| crystal | symmetry | system | theory | remark | calculated Eg [eV] | experiment |
|---|---|---|---|---|---|---|
| BiInSe2Te | - | 2D slab | LAK | - | 0.22 | - |
| tetragonal Ruddlesden–Popper La4Ni3O10 | - | uniaxial [001] strain of +1.5%, laterally clamped | PBEsol | - | 0.00 | - |
| ordered Cd0.25Hg0.75Se | P-43m | (001) biaxial strain, ε = -1% | PBEsol0 | - | 0.00 | - |
| SrSc2SnO6 | R32 | at 12 GPa | PBEsol | - | 1.34 | - |
| Ge13Si | R3m | - | r2SCAN | - | 0.47 | - |
| Cd3ZnS2Se2 | Pm | biaxially strained by +2.4% in the (001) plane, cell otherwise fixed | HSE06@PBE | - | 1.65 | - |
| hexagonal InGaO3 | P63/mmc | (0001) biaxial strain, ε = -1% | rev-vdW-DF2 | - | 1.58 | unstrained InGaO3 (β-Ga2O3 type, C2/m): band gap = 3.3 eV (approximate) |
| ordered Sc0.5Ga0.5N | P-4m2 | lattice parameters set to InGaN2 values | MS2 | - | 1.83 | - |
| ordered In0.5Ga0.5Te | P-6m2 | - | PBE+D3(BJ) | - | 0.21 | - |
| CdZnO2 | P-4m2 | on the lattice of MgZnO2 | LAK | - | 0.70 | - |
| CaSn3O4 | Cm | - | SCAN | - | 1.21 | - |
| Hf2ZrS2Se4 | Cm | at 8 GPa | PBE+D3(BJ) | - | 0.00 | - |
| Zn2SnSiO6 | R3 | (0001) biaxial strain, ε = +2.4% | LDA (VWN) | - | 2.03 | - |
| PbZnS2 | R-3m | at 2 GPa | HSE06 | - | 0.69 | - |
| Ba2HfS4 | I4/mmm | - | PBE | - | 0.87 | - |
| ZrSn3O8 | P3m1 | - | HSE06@PBE | - | 3.94 | - |
| In3NSb2 | Immm | - | LDA | - | 0.00 | - |
| BiInO3 | Pnma | (001) biaxial strain, ε = +3% | HSE06@PBE | - | 3.36 | - |
| CoAgSi2 | Pmn21 | - | LDA | - | 0.00 | - |
| ordered AlAs0.25Sb0.75 | Cm | - | PBEsol | - | 0.76 | - |
| fcc Pd | - | under uniaxial strain of +0.5% in the [111] direction | LDA | - | 0.00 | unstrained Pd (Fm-3m): band gap = 0 eV (a metal, no gap) |
| 4H-SnSe2 | P63mc | - | r2SCAN+D3(BJ) | - | 0.77 | SnSe2 (P-3m1): band gap = 1.2 eV (300 K, optical absorption) |
| Zr2CTl MAX phase | - | lattice parameters set to Zr2CSn values | PBEsol | - | 0.00 | - |
| In3GaPSb3 | Pmm2 | +2.25% biaxial strain in the (001) plane, other dimensions held | PBEsol | - | 0.00 | - |
| CuNiF4 | Cmmm | under uniaxial strain of -1.5% in the [100] direction | WC | - | 0.00 | - |
| LaLuAl2O6 | P4/mmm | at 4.5 GPa | HSE06@PBE | - | 4.93 | - |
| ZnAl2 | P-3m1 | -2% biaxial strain in the (0001) plane | r2SCAN | - | 0.00 | - |
| CuPt-ordered Ga0.5Al0.5As | - | - | GW (G0W0@PBE) | - | 1.47 | - |
| Na3SI | R3 | lattice parameters set to Ag3SI values | PBE | - | 3.01 | - |
| InGa2AlSb4 | R3m | (0001) biaxial strain, ε = +3% | r2SCAN | doubtful: the gap is so narrow that the bands may be crossed or inverted | 0.02 | - |
| HfO2 | Pbca | - | PBEsol | - | 4.30 | HfO2 (monoclinic, P21/c): band gap = 5.8 eV |
| Mg5ZnO6 | C2/m | +3% shear, axes [001] and [010] | PBE | - | 3.59 | - |